First-principles data

## InAu2Sc3 (space group No. 123)
OFR2 results
volume: 20.0 Å³ per atom

## SrGe2Sb2 (space group No. 166)
r2SCAN results
volume: 28.6 Å³ per atom

## Pb3Cd2Sn3S8 (space group Cm)
PBEsol results
volume: 23.4 Å³ per atom

## Ca3SiO (space group No. 74), +0.5% uniaxial strain along [010]
PBEsol results
volume: 20.4 Å³ per atom
expt.: unstrained Ca3SiO (Pnma): volume 20.98 Å³/atom (diffraction)

## CaNaP (space group No. 216)
PET-MAD-S 1.6 (machine-learned potential) results
volume: 25.7 Å³ per atom

## ZnSr2Ba2 (space group No. 139), +0.75% uniaxial strain along [100]
AM05 results
volume: 40.6 Å³ per atom

## Al12NiCo (space group No. 2)
PET-OMAD-S (machine-learned potential) results
volume: 15.2 Å³ per atom

## ordered In0.625Al0.375P0.5Sb0.5 (space group No. 160), +0.8% biaxial strain in the (0001) plane
PBEsol results
volume: 28.1 Å³ per atom

## Zr4C2NO (space group No. 65)
PBEsol results
volume: 12.3 Å³ per atom

## Cu2TiN2 (space group P-3m1)
PBEsol results
volume: 9.9 Å³ per atom

## Zn6ScY (space group No. 123)
PBEsol results
volume: 17.1 Å³ per atom

## Sc4SbTe4 (space group No. 12), -2% uniaxial strain along [001]
HISS results
volume: 27.4 Å³ per atom

## MoTiS2Te2 (space group No. 187), +2.25% biaxial strain in the (0001) plane
rev-vdW-DF2 results
volume: 22.3 Å³ per atom

## SiClF3 (space group Cmc21), at 3 GPa
HSE06+D3 results
volume: 15.5 Å³ per atom

## AgCo3Ir2 (space group No. 156)
PBEsol results
volume: 12.9 Å³ per atom

## KTlS (space group No. 62)
PBEsol results
volume: 29.1 Å³ per atom

## In2Zn2S5 (space group No. 160), -2.25% biaxial strain in the (11-20) plane
rev-vdW-DF2 results
volume: 21.7 Å³ per atom
expt.: unstrained In2Zn2S5 (R3m): volume 22.00 Å³/atom (diffraction)

## InSiO3 (space group No. 162), -2% uniaxial strain along [1-100]
PBEsol results
volume: 13.5 Å³ per atom

## CdZnTe2 (space group Pmn21)
PBEsol results
volume: 30.9 Å³ per atom

## Sn2IrMg (space group No. 63), -1.5% uniaxial strain along [001]
r2SCAN results
volume: 20.3 Å³ per atom

## ordered Sn0.75Si0.25 (space group No. 44)
SevenNet-l3i5+D3(BJ) (machine-learned potential) results
volume: 30.6 Å³ per atom

## β-WB (space group No. 63)
PBEsol results
volume: 10.3 Å³ per atom
expt.: WB (I41/amd): volume 10.27 Å³/atom (diffraction)

## LaOs4As12 (space group Im-3)
PET-OMAD-S (machine-learned potential) results
volume: 18.3 Å³ per atom

## Sb4S3 (space group R-3m), +2% biaxial strain in the (0001) plane
r2SCAN+rVV10 results
volume: 26.6 Å³ per atom